Calculated properties

LDA run on Ga1 Ge2 Si1 (P-1) finished: calculated density = 5.904 g/cm³, ⟨d_NN⟩ = 2.523 Å
GGA-PBE run on orthorhombic palladium monosilicide finished: calculated density = 7.420 g/cm³, ⟨d_NN⟩ = 2.456 Å, unit-cell parameter a = 5.618 Å, lattice constant b = 3.471 Å, unit-cell parameter c = 6.175 Å, average distance from the Pd site to its 10 nearest neighbors = 2.684 Å [experiment: density = 7.693 g/cm³ (MnP type, X-ray density), a = 5.65, b = 3.4, c = 6.15 Å (powder, X-ray diffraction, on the paper's own axes)]
GGA-PBEsol run on Pd2AlSi2 (P-3m1) finished: calculated density = 6.409 g/cm³, ⟨d_NN⟩ = 2.442 Å, unit-cell parameter a = 4.167 Å, unit-cell parameter c = 5.101 Å, average distance from the Pd site to its 11 nearest neighbors = 2.705 Å
GGA-PBEsol run on Al1 As1 In1 N1 (Pmm2) finished: calculated density = 5.287 g/cm³, ⟨d_NN⟩ = 2.138 Å, unit-cell parameter a = 3.429 Å, lattice constant b = 3.920 Å, unit-cell parameter c = 5.391 Å, average distance from the N site to its 4 nearest neighbors = 2.092 Å